{"compound": "NaRuAsO6", "space_group": "C2", "method": "DFT-r2SCAN", "net magnetization [μ_B/atom]": 0.0}
{"compound": "SrPt2Al", "space_group": "Cmcm", "method": "DFT-PBE", "computed bandgap energy [eV]": 0.0}
{"compound": "Na2CuV2F14", "space_group": "P21", "method": "r2SCAN+U+rVV10", "heat of formation [eV/atom]": -2.7}
{"compound": "CrTiO4", "space_group": "I41md", "method": "r2SCAN+U", "largest atomic magnetic moment [μ_B]": 1.84, "Js [T]": 0.39, "spin polarization ratio at the Fermi energy (absolute value) [%]": 100, "energy change from FM to the most stable non-FM ordering [meV per magnetic atom]": 23.8}
{"compound": "Lu5YCr2O12", "space_group": "P1", "method": "r2SCAN+U", "heat of formation [eV/atom]": -3.6}
{"compound": "Ca5Sb3H", "space_group": "P63/mcm", "method": "DFT-PBE", "net magnetization [μ_B/atom]": 0.0}
{"compound": "KAgS", "space_group": "P63/mmc", "method": "DFT-r2SCAN", "atomic volume [Å3/atom]": 25}
{"compound": "LiCrSe2", "space_group": "Fd-3m", "method": "DFT-r2SCAN", "largest atomic magnetic moment [μ_B]": 2.97, "Js [T]": 0.47, "energy change from FM to the most stable non-FM ordering [meV per magnetic atom]": 13}
{"compound": "AlO(OH)", "space_group": "Cmc21", "method": "r2SCAN+rVV10", "theoretical density [g/cm³]": 3.15, "signed distance to the hull of all other phases (positive above) [meV/atom]": 14, "cohesive energy [eV/atom]": 5.48, "experiment": "AlO(OH) (diaspore, Pnma): density 3.44 g/cm³ (single crystal)"}
{"compound": "NaLiCaCl4", "space_group": "Cc", "method": "r2SCAN+rVV10", "theoretical density [g/cm³]": 2.07, "signed distance to the hull of all other phases (positive above) [meV/atom]": 33, "cohesive energy [eV/atom]": 3.85}
{"compound": "EuBi(BO3)2", "space_group": "R-3", "method": "DFT-r2SCAN", "remark": "the magnetic order is undecided", "largest atomic magnetic moment [μ_B]": 6.01, "Js [T]": 0.54, "energy change from FM to the most stable non-FM ordering [meV per magnetic atom]": 0.0}
{"compound": "Ag2HgO2", "space_group": "P41212", "method": "DFT-HSE06", "atomic volume [Å3/atom]": 17, "experiment": "volume 16.05 Å³/atom (diffraction)"}
{"compound": "RbOH·2H2O", "space_group": "P4mm", "method": "r2SCAN+rVV10", "computed minimum vertical gap between the valence and conduction bands [eV]": 5.46}
{"compound": "NaBiF4", "space_group": "P3", "method": "DFT-HSE06", "computed minimum vertical gap between the valence and conduction bands [eV]": 6.70}
{"compound": "Na2NiFe2O5", "space_group": "P21/m", "method": "r2SCAN+U", "heat of formation [eV/atom]": -1.7}
{"compound": "MgVF6", "space_group": "P-1", "method": "r2SCAN+U fit to orders, mean field", "MFA Curie temperature from a fit to different magnetic orderings [K]": 3}
{"compound": "LiAlS2", "space_group": "Pna21", "method": "r2SCANh", "computed bandgap energy [eV]": 5.4}
{"compound": "Na4OCl2", "space_group": "I4/mmm", "method": "r2SCAN+rVV10", "heat of formation [eV/atom]": -1.6}
{"compound": "RaCa(CO3)F2", "space_group": "P63/mmc", "method": "DFT-r2SCAN", "atomic volume [Å3/atom]": 14}
{"compound": "LiLa2RhO6", "space_group": "P21/c", "method": "DFT-r2SCAN", "theoretical density [g/cm³]": 6.61, "signed distance to the hull of all other phases (positive above) [meV/atom]": -28, "cohesive energy [eV/atom]": 5.73, "N(EF) [per eV per atom]": 0.11}
{"compound": "cubic spinel ZnIn2S4", "method": "r2SCAN+rVV10", "energy release (−ΔE) on reactive uptake of O2 [eV per molecule]": 4.01, "relative mass taken up as O2 in the first step [%]": 45.4}
{"compound": "Lu2Co15Cu2", "space_group": "R-3m", "method": "DFT-r2SCAN", "atomic volume [Å3/atom]": 13}
{"compound": "K4Tl2SCl4", "space_group": "P4/mnc", "method": "r2SCAN+rVV10", "net magnetization [μ_B/atom]": 0.0}
{"compound": "Hf4ZnC2N", "space_group": "R-3m", "method": "DFT-r2SCAN", "atomic volume [Å3/atom]": 14}
{"compound": "Na2BeGe3", "space_group": "Pmma", "method": "r2SCAN+rVV10", "atomic volume [Å3/atom]": 21}
{"compound": "Be2Os(CN)6", "space_group": "P-31m", "method": "r2SCAN, harmonic", "frequency of the lowest-lying optic mode at the Brillouin-zone centre (r²SCAN, imaginary taken as negative) [1/cm]": -337, "highest Γ-point phonon frequency without LO-TO splitting (r2SCAN) [1/cm]": 2178, "lowest r2SCAN phonon frequency at zone-boundary points q = G/2 (negative if imaginary) [1/cm]": -356, "r2SCAN imaginary soft-mode frequency (most negative value, 0 if none) [1/cm]": -356, "r²SCAN maximum phonon frequency ω_max [1/cm]": 2178}
{"compound": "cubic double perovskite Ba2BiTaO6", "method": "DFT-r2SCAN", "net magnetization [μ_B/atom]": 0.0}
{"compound": "Cs2NiSe6", "space_group": "C2/m", "method": "r2SCAN+rVV10", "atomic volume [Å3/atom]": 31}
{"compound": "CsNiTaSe3", "space_group": "Cmcm", "system": "NSP calculation", "method": "DFT-r2SCAN", "atomic volume [Å3/atom]": 25}
{"compound": "LiHgReO4", "space_group": "F-43m", "method": "DFT-r2SCAN", "theoretical density [g/cm³]": 5.03, "cohesive energy [eV/atom]": 4.66}
{"compound": "Na2Mn(SO4)F2", "space_group": "C2/m", "method": "DFT-r2SCAN", "heat of formation [eV/atom]": -2.2}
{"compound": "ZrNbSi", "space_group": "I4/mmm", "method": "DFT-r2SCAN", "net magnetization [μ_B/atom]": 0.0}